{"compound": "Mo1 S1 Se1", "space_group": "P63mc", "system": "Bi_{S}, 1 in 8", "method": "LDA", "remark": "doubtful", "total spin magnetic moment of the cell [Bohr magnetons]": 0.001, "largest on-site spin moment [Bohr magnetons]": 0.000}
{"compound": "Ga3 Y1", "space_group": "P63/mmc", "method": "PBE", "D(E) averaged from about 0.4 eV below to about 0.4 eV above E_F [states/eV per atom]": 0.275}
{"compound": "Hf2 O6 Pb1 Sr1(100) slab", "space_group": "I-42m", "system": "8.6 Å film", "method": "PBEsol", "mean nearest-neighbour (NN) spacing [Å]": 2.108, "film thickness measured between the outermost atomic centers [Å]": 7.671, "shortest interatomic contact [Å]": 1.929}
{"compound": "beta-LiPb(110) slab", "space_group": "Pm-3m", "system": "7.4 Å film", "method": "PBE", "D(E) averaged from about 0.2 eV below to about 0.2 eV above E_F [states/eV per atom]": 0.341}
{"compound": "Hf1 S1 Se1", "system": "two-dimensional crystal", "method": "PBEsol", "unit-cell edge length a [Å]": 3.553, "vertical height h between the lowest and highest atoms [Å]": 3.236}
{"compound": "Li2ZnSi3", "space_group": "P3m1", "system": "(11-20) surface, 4.1 Å film", "method": "PBE", "ionization energy [eV]": 3.74}
{"compound": "Si2 Ta1 Ti1", "space_group": "P-6m2", "system": "Mo_{Ta}, 1 in 9", "method": "r²SCAN", "unit cell dimension c [Å]": 8.217, "mean dopant-site bond length (CN = 12) [Å]": 2.778, "volume change per atom [%]": -0.390}
{"compound": "Cu1 F4 Na2", "space_group": "P21/c", "method": "PBEsol", "enthalpy of formation [eV per atom]": -2.22}
{"compound": "Se1 Sn1 Te1(11-20) slab", "space_group": "P3m1", "system": "8.3 Å film", "method": "PET-OMAD-S (machine-learned potential)", "γ_surf [J/m²]": 0.35}
{"compound": "fcc Ag(001) slab", "system": "4.1 Å film", "observed": "Ag (Fm-3m): mean surface energy 1.14 J/m² (crystal-vapor)", "method": "SCC-DFTB (tight binding)", "γ_surf [J/m²]": 1.22}
{"compound": "Al4 Cu1 Rh1", "space_group": "I422", "method": "PET-OMAD-S (machine-learned potential)", "enthalpy of formation [eV per atom]": -0.45}
{"compound": "CoAg2Cu", "space_group": "Ama2", "system": "(100) surface, 6.5 Å film", "method": "PBEsol", "γ_surf [J/m²]": 1.29}
{"compound": "Ba1 O3 Se1", "space_group": "P21/m", "method": "PBE0@PBE", "theoretical band gap E_g [eV]": 5.96}
{"compound": "Al2 B1 In1 Sb4", "space_group": "Pmm2", "method": "PBEsol", "unit-cell edge length a [Å]": 4.204, "length of lattice vector b [Å]": 8.548, "unit cell dimension c [Å]": 6.055}
{"compound": "TiO2(B)", "space_group": "C2/m", "observed": "TiO2 (P42/mnm): volume 10.38 Å³/atom (diffraction)", "method": "PBE", "V/N [Å3/atom]": 12.1}
{"compound": "WMo3Te8", "space_group": "P-6m2", "system": "neutral Te vacancy (site 2 of 4), 36-atom cell", "method": "PBEsol", "theoretical maximum gap around the Fermi energy [eV]": 0.330, "theoretical HOMO-LUMO gap [eV]": 0.330}
{"compound": "WMo3Te7S", "space_group": "Pm", "method": "PBE+D3(BJ)", "volumetric mass density [g/cm^3]": 8.204, "mean nearest-neighbour (NN) spacing [Å]": 2.675, "unit-cell edge length a [Å]": 6.197, "length of lattice vector b [Å]": 3.421, "unit cell dimension c [Å]": 13.35, "β angle of the conventional unit cell [degrees]": 92.12}
{"compound": "Ag2 Mg1 S4 Si1", "space_group": "I-4", "system": "Si_{i}^{0}, 32-atom cell", "method": "HSE06@PBE", "theoretical maximum gap around the Fermi energy [eV]": 1.812, "theoretical HOMO-LUMO gap [eV]": 1.812}
{"compound": "CoAl", "space_group": "R-3m", "system": "(11-20) surface, 8.0 Å film", "method": "PBEsol", "mean nearest-neighbour (NN) spacing [Å]": 2.419, "film thickness measured between the outermost atomic centers [Å]": 6.905, "shortest interatomic contact [Å]": 2.325}
{"compound": "Mg3ZnS3O", "space_group": "Amm2", "system": "neutral Mg-on-Zn antisite, 32-atom cell, from the pure elements", "method": "r²SCAN", "formation enthalpy [eV]": -1.13}
{"compound": "Fe1 Ge1 Ni4 O8", "space_group": "F-43m", "method": "PBEsol", "remark": "not the ground state; doubtful: it includes the strain energy of another functional's geometry", "ΔH_mix relative to FeNi2O4 (Fd-3m) and GeNi2O4 (Fd-3m) [meV per atom]": 20.27}
{"compound": "Ca4SiIBr3", "space_group": "P-43m", "method": "PET-OMAD-S (machine-learned potential)", "enthalpy of formation [eV per atom]": -1.23}
{"compound": "Co2 Ni1 Si6(100) slab", "space_group": "Immm", "system": "7.6 Å film", "method": "PBEsol", "WF [eV]": 4.92}
{"compound": "Al1 Li1 S2", "space_group": "R3m", "method": "PBE+D4", "electron effective mass [m_0]": 0.27}
{"compound": "Ni4SiGe3", "space_group": "Pm", "system": "neutral Ni vacancy (site 4 of 4), 32-atom cell, from the pure elements", "method": "PET-OMat-S (machine-learned potential)", "formation enthalpy [eV]": 1.25}
{"compound": "Hf1 N3 Ti2", "space_group": "P-3m1", "system": "Mo_{Ti}, 12.5% Mo", "method": "r²SCAN", "unit-cell edge length a [Å]": 3.093, "unit cell dimension c [Å]": 7.450, "mean dopant-site bond length (CN = 6) [Å]": 2.214, "volume change per atom [%]": 0.402}
{"compound": "NbAs2", "space_group": "I4/mmm", "observed": "NbAs2 (C2/m): volume 18.01 Å³/atom (295 K, diffraction)", "method": "PBE", "V/N [Å3/atom]": 17.1}
{"compound": "Mo1 S1 Te1", "space_group": "P63mc", "system": "two-dimensional crystal, 2 layers", "method": "r²SCAN+rVV10", "WF [eV]": 3.40}
{"compound": "Ce1 H4 La1", "space_group": "R-3m", "method": "PET-OMat-S (machine-learned potential)", "second-order elastic constant C44 [GPa]": 24.60}
{"compound": "Hf1 Mo2 O8 Ti1", "space_group": "P2/m", "method": "SCAN", "remark": "doubtful: it includes the strain energy of another functional's geometry", "enthalpy of formation [eV per atom]": -2.80}
{"compound": "Au1 In1 Ni1 Sn1(11-20) slab", "space_group": "P3m1", "system": "4.1 Å film", "method": "PBE", "remark": "doubtful: the k-mesh, or the interpolation on it, may be too coarse", "D(E) averaged from about 0.2 eV below to about 0.2 eV above E_F [states/eV per atom]": 0.536}
{"compound": "Nb1 O1", "space_group": "Pm-3m", "system": "Bi_{Nb}, 1 in 12", "method": "r²SCAN", "substitutional energy [eV]": 4.84}